stillwellite-type CaBPO5 by mBEEF => mean atomic volume 10.8 A^3/atom [experimental value: volume 10.65 Å³/atom (diffraction)]
Sr2SnGeP4 in I-4 by AM05 => mean atomic volume 25.5 A^3/atom
Y2GaAl4Si in Amm2, under biaxial strain of +0.75% in the (001) plane by PET-OMat-S (machine-learned potential) => mean atomic volume 19.4 A^3/atom
MnPd4Cu3Ni in Fmm2, at 4 GPa by DFT-r2SCAN => mean atomic volume 13.0 A^3/atom
HfZrSi2 in P4/mmm, under uniaxial strain of +3% in the [100] direction by DFT-r2SCAN => mean atomic volume 19.5 A^3/atom
La4OsRhFe2Si8 in Cm, +1% biaxial strain in the (001) plane by DFT-PBEsol => mean atomic volume 18.3 A^3/atom
GdCuSTe in R-3m by DFT-PBEsol => mean atomic volume 23.1 A^3/atom
InAl2BSb4 in P-4m2 by DFT-PBEsol => mean atomic volume 27.5 A^3/atom